Computed values

Within DFT-HSE06, tetragonal AlCuS2 in P42/m, no. 84 (remark: doubtful: the cell may not be fully relaxed) is found to have a compression modulus of 2 GPa. In the lab, AlCuS2 (chalcopyrite, I-42d) shows a bulk modulus of 94 GPa. rhombohedral Ni9Y2Mg in R3m, no. 160 (+1.5% biaxial strain in the (10-10) plane) was studied in DFT-PBEsol, where its c-axis lattice parameter equals 24.03 Å, its mass per unit volume equals 7.449 g cm⁻³, its mean nearest-neighbour distance equals 2.500 Å, its shortest Ni–neighbor distance in the first coordination shell equals 2.394 Å, its longest Ni bond length in the first coordination shell equals 2.487 Å and its (10-10) out-of-plane strain equals -1.308 %. tetragonal BiTi7 in I4/mmm, no. 139 (-1.5% biaxial strain in the (110) plane) was studied in DFT-r2SCAN, where its (110) out-of-plane strain equals 0.829 %. A two-dimensional (2D) nanosheet of Sb2Te3 was studied in DFT-r2SCAN, where its EA equals 4.12 eV. Bi2O2Se in I4/mmm (-0.75% uniaxial strain along [100]) was studied in DFT (LDA) (remark: doubtful: the gap is so narrow that the bands may be inverted), where its electron effective mass m* equals 0.15 m_0. In the lab, unstrained Bi2O2Se (body-centred tetragonal, I4/mmm) shows an electron mass of 0.14 m_e (single crystal, in the basal plane, 10 K, ARPES). 84R-SiC was studied in DFT-r2SCAN, where its calculated band gap equals 2.34 eV. Measurements on SiC (4H, P63mc) find a band gap of 3.2 eV (300 K). Within GW (G₀W₀@r²SCAN), orthorhombic AuYOS in Cmme, no. 67 is found to have a calculated minimum direct band gap of 0.903 eV. Within r²SCAN+D3(BJ), triclinic C26H8Cl2F14N2O4 in P-1, no. 2 is found to have a G_VRH of 3.01 GPa, a Hill-averaged Young's modulus of 8.18 GPa and a Poisson's ratio ν_H in the Hill approximation of 0.358. CoPdO3 in R3 (R3 order with 62% unlike pairs) was studied in DFT-r2SCAN, where its energy difference ΔE with respect to the R-3 ordered configuration equals 16.26 meV atom⁻¹. tetragonal Fe2CrCSn in P4/mmm, no. 123 (+1% biaxial strain in the (001) plane) was studied in DFT-HSE06, where its calculated band gap equals 0.00 eV. Within DFT-r2SCAN, A15 V3Si in Pm-3n (-0.5% uniaxial strain along [110]) is found to have a calculated band gap of 0.00 eV. In the lab, unstrained V3Si (Pm-3n) shows a band gap of 0 eV (a metal, no gap). Within DFT-PBEsol, hexagonal diamond Si is found to have a directionally averaged hole effective mass (harmonic mean) of 0.264 m_0. Experimentally, Si (Fd-3m) has a hole mass of 0.49 m_e (300 K). Within DFT-HSE06, orthorhombic La2LiO3H in Immm, no. 71 (+4.5% shear strain between [100] and [010]) is found to have a calculated minimum direct band gap of 4.020 eV, a directionally averaged hole effective mass (harmonic mean) of 0.891 m_0, an elastic strain energy of 4.961 meV atom⁻¹ and a shearing stress (τ) of 2.886 GPa. Within DFT-PBEsol, orthorhombic CoVGe in Pnma, no. 62 (-0.8% biaxial strain in the (001) plane) is found to have a mean atomic volume of 12.3 Å³ per atom. Within DFT-PBEsol, Cs2CdTe2 in Ibam is found to have an enthalpy of formation of -0.89 eV per atom. monoclinic TeAsI in P21/m, no. 11 (+2.4% biaxial strain in the (100) plane) was studied in GW (G₀W₀@r²SCAN), where its calculated minimum direct band gap equals 1.412 eV. Within PBEsol+DMFT, tetragonal AuMo2 in I4/mmm, no. 139 (at 20 GPa) is found to have a calculated band gap of 0.00 eV. monoclinic Bi3Cd2MnS6 in C2/m, no. 12 was studied in AM05 (remark: not the ground state), where its density of states N(E) averaged over approximately E_F ± 0.4 eV equals 0.457 states/eV per atom, its spin polarisation in the vicinity of the Fermi level equals 0.41 % and its largest local magnetic moment (spin contribution) equals 2.768 μ_B. Within HSE03, orthorhombic perovskite MoSrO3 in Imma, no. 74 (-0.8% biaxial strain in the (001) plane) (remark: doubtful) is found to have a calculated band gap of 0.00 eV. tetragonal PtRu in P4/mmm, no. 123 (+3.38% shear strain between [001] and [100]) was studied in DFT-HSE06, where its calculated band gap equals 0.00 eV. BaPt2Ge in P63/mmc was studied in DFT-HSE06, where its enthalpy of formation equals -0.81 eV per atom. Within DFT-PBEsol, tetragonal CdPb3Se4 in P4/mmm, no. 123 is found to have a min. optical phonon freq. at Γ (imag. as negative) of -36.24 cm-1. hexagonal FeTaAs in P-62m, no. 189 was studied in DFT-PBEsol, where its enthalpy of formation equals -0.41 eV per atom. Within DFT-r2SCAN, rhombohedral Pt3Mo in R-3m, no. 166 is found to have a density of states N(E) averaged over approximately E_F ± 0.2 eV of 0.812 states/eV per atom, an average v_F of 5.288 10⁵ m/s, a G_VRH of 82.93 GPa, a Hill-averaged Young's modulus of 225.7 GPa, a C11 of 407.4 GPa and a C12 of 250.7 GPa.